compound & space group & case & method & remark & result & expt. \\
\hline
B2 LiAu & - & - & SevenNet-l3i5 (machine-learned potential) & - & ω$_{max}$(Γ) of the simulation cell 346.2 cm^-1 & - \\
ordered ZnS$_{0.625}$Se$_{0.375}$ & P3m1, no. 156 & -2% uniaxial strain along [1-100] & PET-OMat-S (machine-learned potential) & - & volume per atom 21.3 Å³/atom & - \\
TlMn$_{3}$VO$_{6}$ & Cm, no. 8 & - & PBE+U & - & largest atomic spin magnetic moment 4.550 μB & - \\
InGaPSb & R3m, no. 160 & - & optB88-vdW & - & G$_{H}$ 28.59 GPa; modulus of elasticity (Hill average) 72.30 GPa; C11 95.61 GPa; C12 32.94 GPa; C13 25.49 GPa; C33 101.5 GPa & - \\
NiCu$_{4}$ & C2/m, no. 12 & +1.5% biaxial strain in the (001) plane & WC & - & volume per atom 11.1 Å³/atom & - \\
Bi2Sb2Se3Te3 & Cm & at 4.5 GPa & MACE-MPA-0+D3(BJ) (machine-learned potential) & - & volume per atom 27.5 Å³/atom & - \\
perovskite SrMoO$_{3}$ & Pm$\bar{3}$m, no. 221 & - & PBE & - & volume per atom 12.8 Å³/atom & - \\
TiSe$_{2}$ & Pa$\bar{3}$, no. 205 & at 2 GPa & PBE+D3(BJ) & - & calculated bandgap 0.00 eV & TiSe2 (1T, normal (undistorted) phase, P-3m1) at ambient pressure: band gap = 0.08 eV (single crystal, ARPES) \\
BAl$_{5}$N$_{6}$ & P3m1, no. 156 & - & AM05 & doubtful: it includes the strain energy of another functional's geometry & E$_{form}$ -1.31 eV/atom & - \\
hexagonal Na3P & P63/mmc & - & HSE06 & - & calculated smallest direct gap 1.044 eV & - \\
Pb$_{2}$HfVO$_{6}$ & P4mm, no. 99 & - & PBE+U & - & volume per atom 13.9 Å³/atom & - \\
MgB$_{2}$TiO$_{6}$ & R$\bar{3}$, no. 148 & - & PBE & - & E$_{form}$ -2.63 eV/atom & - \\
hcp In & - & - & PBEsol & doubtful: the k-mesh, or the interpolation on it, may be too coarse & density of electronic states g(E) within roughly 0.2 eV on either side of the Fermi level 0.475 states/eV per atom; average v$_{F}$ 12.80 10⁵ m/s & - \\
BaGa$_{2}$Al$_{2}$ & Imm2, no. 44 & - & MACE-MPA-0 (machine-learned potential) & - & G$_{H}$ 28.42 GPa; modulus of elasticity (Hill average) 71.70 GPa & - \\
LaCuS$_{2}$ & P2$_{1}$/c, no. 14 & at 16 GPa & PBEsol & - & maximum first-shell bond length around sulfur 2.399 Å; volumetric strain -14.57 % & - \\
PtNiCu$_{2}$ & Pmm2, no. 25 & - & PBE & - & calculated bandgap 0.00 eV & - \\
Ni$_{2}$InSb & Pmn2$_{1}$, no. 31 & -3% uniaxial strain along [001] & LDA & - & density of electronic states g(E) within roughly 0.2 eV on either side of the Fermi level 0.419 states/eV per atom; E$_{strain}$ 2.287 meV/atom; uniaxial stress σ (positive in tension) -1.233 GPa & - \\
Ag3Sn & Pm-3m & - & MS2 & - & density of electronic states g(E) within roughly 0.2 eV on either side of the Fermi level 0.306 states/eV per atom; average v$_{F}$ 11.54 10⁵ m/s & - \\
Sn2Se3S & - & sheet & LAK & doubtful: it includes the strain energy of another functional's geometry & E$_{form}$ -0.35 eV/atom & - \\
Au$_{7}$Cu & C2/m, no. 12 & - & MACE-MPA-0 (machine-learned potential) & without LO-TO splitting & highest optical phonon frequency at Γ 152 cm^-1 & - \\
BiInSe$_{3}$ & - & isolated sheet, +0.8% biaxial strain in its plane & PBE & without LO-TO splitting & highest optical phonon frequency at Γ 185 cm^-1 & - \\
TiSnS$_{2}$Se$_{2}$ & C2/m, no. 12 & +1% uniaxial strain along [010] & vdW-DF & - & density of electronic states g(E) within roughly 0.2 eV on either side of the Fermi level 0.317 states/eV per atom; E$_{strain}$ 0.608 meV/atom; uniaxial stress σ (positive in tension) 0.723 GPa & - \\
wurtzite GaSb & P63mc & - & PET-OMAD-S+D3(BJ) (machine-learned potential) & - & volume per atom 27.4 Å³/atom & - \\
RuPtO4 & Cmmm & - & SevenNet-0 (machine-learned potential) & - & compression modulus 256 GPa & - \\